Within PET-OMat-S (machine-learned potential), the (11-20) facet of hexagonal MoRu₂Co (P-6m2, #187) (4.0 Å thick film) is found to have a surface formation energy of 2.6 J m⁻².
A Sb substitutional on Te (site 1 of 2) in rhombohedral In₄Te₂SeS (R3m, #160) (substituted fraction x = 1/8) was studied in HSE06+D3(BJ) (remark: doubtful: the cell isn't fully relaxed), where its calculated maximum gap around the Fermi energy equals 0.809 eV and its calculated electronic gap between occupied and empty levels equals 0.000 eV.
A (100) surface slab of TiFePt₂ (~8 Å thick ({110} of the parent tetragonal lattice), outermost Fe replaced by Ru) was studied in DFT-PBEsol, where its magnetic moment equals 0.3 μ_B/atom.
Within evGW@r2SCAN, a S substitutional on O (site 3 of 3) in monoclinic NaPb₂O₆I (P2₁/c, #14) (substituted fraction x = 1/24) is found to have a calculated maximum gap around the Fermi energy of 4.774 eV and a calculated electronic gap between occupied and empty levels of 4.774 eV.
The (010) facet of monoclinic SrSnS₂ (P2₁/m, #11) (4.1 Å thick film) was studied in DFT (r2SCAN), where its electron affinity equals 2.4 eV.
Within r2SCAN+SOC, tetragonal CuIn₅ (I4/mcm, #140) is found to have a near-Fermi-level density of states (DOS, window half-width ≈ 0.4 eV) of 0.347 states/eV per atom.
An Au substitutional on Zn (site 4 of 5) in orthorhombic Sr₂PtZn₇ (C222, #21) (substituted fraction x = 1/21) was studied in TM (remark: doubtful: it includes the strain energy of another functional's geometry), where its substitution energy E_sub equals -0.6 eV.
Neutral Nb on the W site in orthorhombic Ta₃NbW₂Ru₂ (Pmm2, #25) (simulation box of 32 atoms) was studied in DFT-PBEsol, where its near-Fermi-level density of states (DOS, window half-width ≈ 0.4 eV) equals 0.576 states/eV per atom.
A neutral vacant Ba site (site 1 of 2) in trigonal Ba₃Ru₂NiO₉ (P-3m1, #164) (30-atom simulation cell, with respect to the elemental phases) was studied in DFT (r2SCAN) (remark: not the ground state; doubtful), where its defect formation energy equals 9.7 eV.
Within DFT (r2SCAN), a neutral vacant Sb site in tetragonal Ca₄Au₃Sb (I4/mmm, #139) (simulation box of 32 atoms) is found to have a near-Fermi-level density of states (DOS, window half-width ≈ 0.4 eV) of 0.471 states/eV per atom.
The (100) facet of monoclinic InGa₄Al (C2/m, #12) (13.5 Å thick film) was studied in mBEEF (remark: doubtful), where its vacuum work function equals 4.1 eV.
Within optB88-vdW, an ultrathin sheet of Mo₂SSe₃ (remark: doubtful) is found to have an E_vac − E_VBM of 5.8 eV.
Within hybrid DFT (HSE06), the (11-20) facet of rhombohedral BaSrSeTe (R3m, #160) (11.6 Å thick film) is found to have an E_vac − E_VBM of 4.4 eV.
A neutral vacant Hf site in tetragonal Hf₄InGa (P4/mcc, #124) (simulation box of 24 atoms) was studied in OFR2, where its near-Fermi-level density of states (DOS, window half-width ≈ 0.4 eV) equals 0.903 states/eV per atom.
A Li substitutional on Mg in tetragonal BaMgAl₃ (I-4m2, #119) (substituted fraction x = 1/9) was studied in DFT (r2SCAN), where its near-Fermi-level density of states (DOS, window half-width ≈ 0.4 eV) equals 0.360 states/eV per atom.
Within DFT (r2SCAN), a Pt substitutional on Nb in CrB-type NbB (Cmcm, #63) (substituted fraction x = 1/14) is found to have an a-axis lattice constant of 3.290 angstrom, a length of lattice vector b of 8.797 angstrom, a length of lattice vector c of 3.142 angstrom, an average distance from the dopant site to its 7 nearest neighbors of 2.466 angstrom and a change in cell volume per atom of -0.428 %.
Within SOGGA, the (100) facet of orthorhombic YCuS₂ (Pnma, #62) (19.9 Å thick film) is found to have an E_vac − E_VBM of 5.4 eV.
The (001) surface of Al2GeO5 (Cmcm) (4.7 Å film) was studied in PBEsol+D3, where its E_vac − E_VBM equals 5.7 eV.
A (100) surface slab of HfPt₂Cu (~8 Å thick ({110} of the parent tetragonal lattice), outermost Cu replaced by Li) was studied in hybrid DFT (HSE06), where its calculated bandgap equals 0.0 eV.
Within SevenNet-0 (machine-learned potential), a Si substitutional on P in tetragonal AcZnPO (P4/nmm, #129) (substituted fraction x = 1/8) is found to have a substitution energy E_sub of 1.5 eV.
Within hybrid DFT (HSE06), Ti substituting for V in MnBiVO5 (P1) (1 in 4) is found to have a calculated maximum gap around the Fermi energy of 2.567 eV, a calculated electronic gap between occupied and empty levels of 2.567 eV, a net μ_spin per cell of 1 Bohr magnetons and a largest local spin magnetic moment μ_spin of 4.380 Bohr magnetons. Measurements on undoped MnBiVO5 (P-1) find a band gap of 1.8 eV (powder, diffuse reflectance).
The (110) facet of monoclinic La₈AgCu₂ (C2/m, #12) (14.9 Å thick film) was studied in DFT (r2SCAN), where its near-Fermi-level density of states (DOS, window half-width ≈ 0.2 eV) equals 1.105 states/eV per atom.
tetragonal AgZnCdAlS₄ (I-4, #82) was studied in DFT (r2SCAN), where its E_f equals -0.9 eV atom⁻¹.
Within hybrid DFT (HSE06), tetragonal Nb₈V (I4/mmm, #139) is found to have a near-Fermi-level density of states (DOS, window half-width ≈ 0.4 eV) of 1.192 states/eV per atom.